Simulation summary

crystal  space group  system  expt.  theory  result
tetragonal Cu2PbS2  No. 139  -  -  PBEsol  formation energy -0.29 eV atom⁻¹
monoclinic Ga4ZnCdO8  No. 12  -  -  PBE+D3  average electron effective mass 0.18 m_0
tetragonal SnFeCa2O6  No. 123  in the unit cell of Sr2FeSnO6  -  LDA  maximum site-projected spin moment 2.812 Bohr magnetons
orthorhombic Al3TaTi2  No. 47  under biaxial strain of +3% in the (100) plane, other dimensions fixed  -  PBEsol  average DOS within approximately ±0.2 eV of the Fermi level 0.703 states/eV per atom; strain energy 26.29 meV/atom; mean in-plane stress σ_∥ (positive = tensile) 8.449 GPa
hexagonal NbTa2N3  No. 187  under uniaxial strain of +1.6% in the [1-100] direction, other dimensions fixed  -  MACE-MPA-0 (machine-learned potential)  strain energy 5.797 meV/atom; tension-positive uniaxial stress 10.61 GPa
trigonal HfSiC2  No. 156  in the unit cell of TiSiC2  -  PBEsol  average nearest-neighbor distance 1.906 Å; ⟨d⟩ from the Hf site to its 4 NNs 2.042 Å
monoclinic Zn3CuO4  No. 12  under biaxial strain of -1.5% in the (001) plane, other dimensions fixed  -  PBE  net magnetic moment μ 0.12 μ_B/atom
diaspore-type HScO2  -  -  -  PBE  reciprocal of the direction-averaged inverse hole effective mass 2.079 m_0
rutile germania  -  [100]–[001] shear strain: +4.5%  unstrained GeO2 (rutile, P42/mnm): band gap = 4.68 eV (10 K, optical absorption)  GW (G0W0 from PBEsol)  calculated minimum vertical band gap 3.664 eV
monoclinic Al3Ga2InP6  No. 8  -  -  SevenNet-l3i5 (machine-learned potential)  formation energy -0.50 eV atom⁻¹
orthorhombic AgBS2  No. 26  -  -  rev-vdW-DF2  unit-cell edge length a 3.134 Å; b-axis lattice constant 4.041 Å; lattice parameter c 12.09 Å; D_calc 3.965 g/cm3; average nearest-neighbor distance 2.010 Å
trigonal ScBiAu2O4  No. 164  (0001)-plane biaxial strain: -0.75%  -  r²SCAN  unit-cell edge length a 3.415 Å; D_calc 9.342 g/cm3; average nearest-neighbor distance 2.089 Å; minimum distance from Sc to its nearest neighbors 2.177 Å; longest Sc bond length in the first coordination shell 2.177 Å; out-of-plane strain normal to (0001) 0.562 %